Calculated properties

MoSeS [P-6m2], +0.75% biaxial strain in the (0001) plane by HSE06@PBE => calculated VBM–CBM gap 0.86 eV [experimental value: MoSeS (P3m1): optical gap 1.78 eV (film, 1 layer, 0 K, photoluminescence of the neutral exciton)]
Ca2Si2Se3Te3 [Cm] by DFT (PBEsol) => V/N 26.5 Å³ per atom
CaZn2S2Se [P3m1, trigonal] by DFT (PBEsol) => calculated min. direct gap 1.590 eV
ordered AlP0.5Sb0.5 [P3m1, trigonal] by DFT (PBEsol) => calculated VBM–CBM gap 0.26 eV
GeHf2O6 [C222, orthorhombic], (100) in-plane biaxial strain of -2% by DFT (PBE) => cell length a 6.241 Å, cell length b 9.987 Å, unit-cell parameter c 6.439 Å, mass density 4.350 g/cm³, out-of-plane strain normal to (100) 2.742 %
CdPbAs2 [P-4m2, tetragonal] by DFT (PBE) => lowest zone-center optical phonon frequency (negative if imaginary) 36.63 cm^-1
ScPb2SbO6 [P4/mmm, tetragonal] by DFT (PBEsol) => calculated VBM–CBM gap 2.17 eV
half-Heusler HfPdSn by DFT (PBE) => hole eff. mass (directional harmonic avg.) 0.506 m₀
LiMn2Te4 [Fd-3m], spins ferromagnetic by DFT (LDA) => density of states N(E) averaged over approximately EF ± 0.4 eV 0.630 states/eV per atom, maximum spin magnetic moment on a single atom 3.332 Bohr magnetons
silicon(IV) oxide [I4/mmm, tetragonal], at a pressure of 12 GPa by HSE06@PBE => calculated VBM–CBM gap 7.16 eV [experimental value: SiO2 (hexagonal, P3121) at ambient pressure: band gap 8.9 eV (direct)]
K5F3Cl2 [R-3m], at 3 GPa by PET-MAD-S 1.6 (machine-learned potential) => V/N 21.1 Å³ per atom
ordered MoSe0.5S1.5, sheet, under an in-plane biaxial strain of +1.6% by DFT (r2SCAN) => calculated VBM–CBM gap 1.61 eV
B1 scandium(III) nitride by AM05 => G_Hill 166.0 GPa, Young's modulus (Voigt–Reuss–Hill average) 393.5 GPa, stiffness matrix element C11 420.2 GPa, stiffness matrix element C12 102.8 GPa, stiffness matrix element C44 170.9 GPa, ν (Hill average) 0.186
PdNi3SiGe3 [Pm, monoclinic] by MACE-MPA-0 (machine-learned potential) => lowest zone-center optical phonon frequency (negative if imaginary) 94.53 cm^-1
Sn3Ge3N8 [Imm2] by DFT (PBE) => mass density 6.786 g/cm³, mean NN distance 2.018 Å, cell length a 6.168 Å, cell length b 6.229 Å, unit-cell parameter c 8.740 Å, average distance from the Sn site to its first coordination shell 2.142 Å
Pb2SbTaO6 [Amm2, orthorhombic] by DFT (PBEsol) => cell length a 8.132 Å, cell length b 6.186 Å, unit-cell parameter c 6.111 Å, mass density 8.784 g/cm³, mean NN distance 2.064 Å
ordered MoS1.25Se0.75 [P3m1, trigonal], (0001) in-plane biaxial strain of -2.4% by PBE+D3(BJ) => out-of-plane strain normal to (0001) 0.899 %
CuPt-ordered In0.5Ga0.5As [R3m, rhombohedral], (0001) in-plane biaxial strain of +3% by PBE+D3(BJ) => V/N 26.9 Å³ per atom
HfZrVTe6 [P3m1], +1.5% uniaxial strain along [1-100] by DFT (LDA) => density of states N(E) averaged over approximately EF ± 0.2 eV 0.513 states/eV per atom, spin polarisation in the vicinity of the Fermi level 35.40 %, maximum spin magnetic moment on a single atom 1.198 Bohr magnetons
AuCu2 [P-3m1, trigonal], uniaxial strain ε = -2% along [0001] by revPBE (remark: doubtful) => E_strained − E_unstrained 2.608 meV atom⁻¹
Pb7Bi4Se13 [C2/m, monoclinic], uniaxial strain ε = -1% along [100] by r2SCAN+rVV10 => hole eff. mass (directional harmonic avg.) 0.592 m₀
Ti3SnO8 [Immm, orthorhombic] by DFT (r2SCAN) => ΔHf -2.93 eV per atom
GaIn2BP4 [Pm, monoclinic] by PET-OMat-S (machine-learned potential) => V/N 21.0 Å³ per atom
In4P2AsSb [P-4m2, tetragonal], (001) in-plane biaxial strain of +1.5% by DFT (PBEsol) (remark: without LO-TO splitting) => highest phonon wavenumber at q = 0 (without LO–TO splitting) 294 cm^-1
ordered Ge0.2Si0.8C [Cm, monoclinic], uniaxial strain ε = +1.5% along [010] by RPBE+D3 (remark: doubtful: it includes the strain energy of another functional's geometry) => E_strained − E_unstrained 1.085 meV atom⁻¹
In2GeSiO7 [Cm, monoclinic] by SevenNet-l3i5+D3(BJ) (machine-learned potential) => G_Hill 50.45 GPa, Young's modulus (Voigt–Reuss–Hill average) 133.9 GPa, ν (Hill average) 0.327, longitudinal sound speed in the polycrystalline material 6.108 km s⁻¹, vt (polycrystal) 3.094 km s⁻¹, Debye temperature from elastic wave velocities 442.9 K
Zr4CN3 [R-3m, rhombohedral] by PET-OMAD-S (machine-learned potential) => V/N 12.0 Å³ per atom
GeBiSbTe4, sheet by DFT (PBE) => calculated VBM–CBM gap 0.87 eV
dicalcium nitride hydride [P-3m1, trigonal] by LAK => ΔHf -0.81 eV per atom
ordered Ga0.8Al0.2P [R3m, rhombohedral] by GFN1-xTB (tight binding) => bulk elastic modulus 69 GPa
NbW3CrN5 [P3m1, trigonal], (0001) in-plane biaxial strain of -1.5% by PET-OMat-S (machine-learned potential) => E_strained − E_unstrained 8.475 meV atom⁻¹, mean in-plane normal stress in the tension-positive convention -9.137 GPa
HfZrSiGe [Pmm2, orthorhombic] by DFT (PBE) => mass density 8.257 g/cm³, mean NN distance 2.735 Å, cell length a 3.944 Å, cell length b 7.582 Å, unit-cell parameter c 4.982 Å, average of the 12 shortest interatomic distances from the Zr site 3.023 Å